Calculated properties

Crystal & Symmetry & Theory & Result & observed \\
\hline
K2Ag(CO3)2 & C2/m & DFT (r2SCAN) & electron density of states mass 7.0 m_e; effective density of conduction states at 300 K 4.6e+20 per cm³; distance to the next conduction band of its spin 3.87 eV; hole mass 0.52 m_e; hole density of states mass 4.9 m_e; effective density of valence states at 300 K 2.7e+20 per cm³ & - \\
monoclinic C$_{7}$H$_{4}$BrN$_{3}$O$_{2}$ & #14 & r2SCAN+rVV10 & electron density of states mass 4.8 m_e; effective density of conduction states at 300 K 2.6e+20 per cm³; distance to the next conduction band 0.00 eV; hole mass 1.8 m_e; hole density of states mass 2.6 m_e; effective density of valence states at 300 K 1.1e+20 per cm³ & - \\
tetragonal RbPbInCl$_{4}$ & #107 & r2SCAN+rVV10 & electron density of states mass 4.0 m_e; effective density of conduction states at 300 K 2e+20 per cm³; distance to the next conduction band 0.00 eV; hole mass 0.39 m_e; hole density of states mass 1.1 m_e; effective density of valence states at 300 K 3e+19 per cm³ & - \\
Rb2Mo2O7 & P-1 & DFT (r2SCAN) & electron density of states mass 10 m_e; effective density of conduction states at 300 K 8.2e+20 per cm³; distance to the next conduction band 0.08 eV; hole mass 14 m_e; hole density of states mass 12 m_e; effective density of valence states at 300 K 1.1e+21 per cm³ & - \\
cubic LiGdAuAl & #216 & DFT (r2SCAN) & electron density of states mass 1.2 m_e; effective density of conduction states at 300 K 3.4e+19 per cm³; distance to the next conduction band of its spin 0.00 eV; hole mass 0.40 m_e; hole density of states mass 1.5 m_e; effective density of valence states at 300 K 4.6e+19 per cm³ & - \\
tungstenite (tungsten disulfide) & #194 & r2SCAN+rVV10 & electron density of states mass 2.2 m_e; effective density of conduction states at 300 K 8.4e+19 per cm³; distance to the next conduction band 0.00 eV; hole mass 0.70 m_e; hole density of states mass 0.70 m_e; effective density of valence states at 300 K 1.5e+19 per cm³ & WS2 (single-layer 2H, P63/mmc): hole mass = 0.45 m_e (monolayer, doped, 85 K, ARPES) \\
CuV3(PO4)6 & R3 & DFT (r2SCAN) & electron density of states mass 16 m_e; effective density of conduction states at 300 K 1.7e+21 per cm³; distance to the next conduction band of its spin 0.00 eV; hole mass 18 m_e; hole density of states mass 16 m_e; effective density of valence states at 300 K 1.6e+21 per cm³ & - \\
monoclinic BaV(PO$_{4}$)$_{2}$ & #12 & r2SCAN+U & electron density of states mass 9.5 m_e; effective density of conduction states at 300 K 7.3e+20 per cm³; distance to the next conduction band of its spin 0.10 eV; hole mass 9.0 m_e; hole density of states mass 13 m_e; effective density of valence states at 300 K 1.1e+21 per cm³ & - \\
triclinic AgPu(PO$_{4}$)$_{2}$ & #2 & DFT (r2SCAN) & electron density of states mass 11 m_e; effective density of conduction states at 300 K 9.7e+20 per cm³; distance to the next conduction band of its spin 0.35 eV; hole mass 9.9 m_e; hole density of states mass 8.6 m_e; effective density of valence states at 300 K 6.4e+20 per cm³ & - \\
triclinic C$_{26}$H$_{24}$N$_{6}$O$_{4}$ & #2 & r2SCAN+rVV10 & electron density of states mass 8.8 m_e; effective density of conduction states at 300 K 6.5e+20 per cm³; distance to the next conduction band 0.09 eV; hole mass 21 m_e; hole density of states mass 15 m_e; effective density of valence states at 300 K 1.5e+21 per cm³ & - \\
rhombohedral Li$_{2}$ZrCl$_{6}$ (lithium zirconium chloride) & #148 & r2SCAN+rVV10 & electron density of states mass 11 m_e; effective density of conduction states at 300 K 9.5e+20 per cm³; distance to the next conduction band 0.01 eV; hole mass 1.7 m_e; hole density of states mass 3.6 m_e; effective density of valence states at 300 K 1.7e+20 per cm³ & - \\
triclinic RuS$_{3}$Cl$_{8}$ & #2 & r2SCAN+rVV10 & electron density of states mass 3.5 m_e; effective density of conduction states at 300 K 1.7e+20 per cm³; distance to the next conduction band 0.05 eV; hole mass 22 m_e; hole density of states mass 16 m_e; effective density of valence states at 300 K 1.6e+21 per cm³ & - \\